DFT results

Q: What does LDA give for Al2FeMnSn2 (space group P-4m2) ((001)-plane biaxial strain: -2.4%)?
A: The theoretical band gap is 0.00 eV.

Q: What does GGA-PBE give for BIn4Sb5 (space group Cm)?
A: The formation energy per atom is 0.09 eV atom⁻¹.

Task: estimate the PET-OMAD-S (machine-learned potential) result for AsIn2P (space group R3m).
Answer: volume 26.8 Å^3/atom

Task: estimate the WC result for InP (space group I4/mcm).
Answer: D(E) averaged from about 0.2 eV below to about 0.2 eV above E_F 0.543 states/eV per atom

Q: What does GGA-PBEsol give for Ge5SiSn2 (space group P3m1) (ε_biax = -2.4% in the (0001) plane, all other strains zero)?
A: The mean distance to the closest neighbouring atom is 2.461 angstrom, the shortest Ge nearest-neighbour distance is 2.401 angstrom and the largest Ge–ligand distance in the first coordination shell is 2.624 angstrom.

Q: What does LDA give for ZnZr2 (space group I4/mmm)?
A: The D(E) averaged from about 0.2 eV below to about 0.2 eV above E_F is 1.060 states/eV per atom and the Fermi-surface average of v_F is 2.891 10⁵ m/s.

Task: estimate the GGA-PBE result for O6ScTi2Y (space group P3m1) (under 1.5 GPa).
Answer: D(E) averaged from about 0.2 eV below to about 0.2 eV above E_F 0.409 states/eV per atom, spin polarisation in the vicinity of the Fermi level 93.92 % and max. atomic spin moment m_s 0.908 μ_B

Task: estimate the r²SCAN result for InGaTe3 (space group C2/m).
Answer: mean distance between the Te site and its first-shell neighbors 2.855 angstrom

Task: estimate the LDA result for C2GeSi2 (space group R3m).
Answer: D(E) averaged from about 0.2 eV below to about 0.2 eV above E_F 0.130 states/eV per atom

Task: estimate the r2SCAN+rVV10 result for a sheet of Ge4Te3Se.
Answer: electron affinity χ 3.44 eV

Q: What does GLLB-SC give for SnSiO4 (space group P21/c) (+2.4% biaxial strain in the (001) plane, other dimensions held)?
A: The conduction-band effective mass is 0.33 m₀.

Task: estimate the r²SCAN result for Tl3GeF7 (space group P4/mbm).
Answer: hole conductivity effective mass (directional harmonic mean) 1.167 m₀

Q: What does GGA-PBE give for BaCaZr2O6 (space group P4/mmm) (at 8 GPa)?
A: The relative volume variation is -4.641 %.

Task: estimate the PET-OMat-S+D3(BJ) (machine-learned potential) result for K3AgCr2O8 (space group P-3m1).
Answer: elastic tensor component C44 8.35 GPa, ν_H 0.345, aggregate compressional wave velocity V_P 3.927 km s⁻¹, transverse elastic wave velocity in the polycrystal 1.910 km s⁻¹ and elastic-constant Debye temperature T_D 253.6 K

Q: What does r²SCAN give for Si3Sn5 (space group P-43m)?
A: The wavenumber of the lowest-lying optical phonon at the Brillouin zone centre (negative if imaginary) is 55.11 1/cm.

Q: What does r²SCAN give for CdHgMgSe3 (space group P3m1)?
A: The volume is 28.3 Å^3/atom.

Task: estimate the GGA-PBEsol result for NaCl-type SbSn.
Answer: elastic tensor component C44 13.33 GPa

Q: What does MACE-MPA-0 (machine-learned potential) give for α-GeTe (space group R3m)?
A: The elastic tensor component C44 is 13.77 GPa, the ν_H is 0.292, the aggregate compressional wave velocity V_P is 2.957 km s⁻¹, the transverse elastic wave velocity in the polycrystal is 1.602 km s⁻¹ and the elastic-constant Debye temperature T_D is 174.1 K.
Experimentally, GeTe (R3m) has a Poisson's ratio of 0.25 (rhombohedral, ceramic, 300 K, derived from ultrasonic sound velocities), a longitudinal speed of sound of 2.98 km/s (polycrystal, 300 K, resonant ultrasound), a transverse speed of sound of 1.8 km/s (polycrystal, resonant ultrasound spectroscopy) and a Debye temperature of 205 K (trigonal, distorted NaCl, calorimetric, three-dimensional Debye fit, 50 K to room temperature).

Q: What does r²SCAN give for HfSi8TaTi6 (space group Pmm2)?
A: The formation energy per atom is -0.47 eV atom⁻¹.

Task: estimate the r²SCAN result for Ta2NbN3 (space group P-62m).
Answer: D(E) averaged from about 0.2 eV below to about 0.2 eV above E_F 0.109 states/eV per atom

Q: What does PET-OMAD-S (machine-learned potential) give for Ga4In4SSe6Te (space group Amm2) (-1% [010] uniaxial strain)?
A: The volume is 24.7 Å^3/atom.

Task: estimate the RPBE result for GeSiO4 (space group Cmmm) (+2% biaxial strain in the (100) plane, other dimensions held).
Answer: strain energy 13.65 meV/atom and average in-plane stress (tensile positive) 11.49 GPa

Q: What does WC give for CrOPdSe (space group Pm) (-0.8% [001] uniaxial strain)?
A: The D(E) averaged from about 0.4 eV below to about 0.4 eV above E_F is 0.595 states/eV per atom and the max. atomic spin moment m_s is 2.416 μ_B.

Q: What does Stillinger-Weber (force field) give for S2SeZn3 (space group P3m1) ((0001)-plane biaxial strain: +2%)?
A: The volume is 21.3 Å^3/atom.

Q: What does GGA-PBEsol give for AgBr2In (space group R3m) (under 4 GPa)?
A: The volume is 26.5 Å^3/atom.

Task: estimate the GGA-PBE result for LiZrNbAu (space group Pmm2).
Answer: volume 18.0 Å^3/atom

Task: estimate the GGA-PBE result for HfO4V (space group I-4m2) (ε_biax = -3% in the (001) plane, all other strains zero).
Answer: magnetic moment per atom 0.17 Bohr magnetons per atom

Task: estimate the GGA-PBE result for a 2D sheet of GeSb2Te4 (+2% in-plane biaxial strain) (remark: doubtful).
Answer: electron affinity χ 4.55 eV

Task: estimate the GGA-PBE result for BaO6PbSn2 (space group Amm2).
Answer: wavenumber of the lowest-lying optical phonon at the Brillouin zone centre (negative if imaginary) -53.36 1/cm

Q: What does GGA-PBEsol give for Pb4Se5Sn (space group I4/mmm)?
A: The bulk modulus is 51 GPa.

Q: What does GGA-PBE give for CuFeSeTe (space group Pmm2)?
A: The magnetic moment per atom is 0.00 Bohr magnetons per atom.

Task: estimate the GGA-PBE result for GeSi2N4 (space group Cc) (+1% uniaxial strain along [010]).
Answer: volume 10.4 Å^3/atom